Simulation summary

| crystal | space group | case | method | spread of the onset of absorption between polarisations [eV] | absorption coefficient at 589 nm [per μm] | limiting solar efficiency of a film 500 nm thick [%] | electronic permittivity by independent particles | measured |
|---|---|---|---|---|---|---|---|---|
| TlInS2-III | P63/mmc | gap: HSE06, wavelength: 589, thickness: 500 | r²SCAN+rVV10 with independent particles and HSE06's gap | 0.12 | 0.94 | 6.1 | 8.68 | TlInS2 (C2/c): electronic permittivity = 6.55 (in the basal plane, 300 K, Wemple-DiDomenico fit to the visible and near-infrared index) |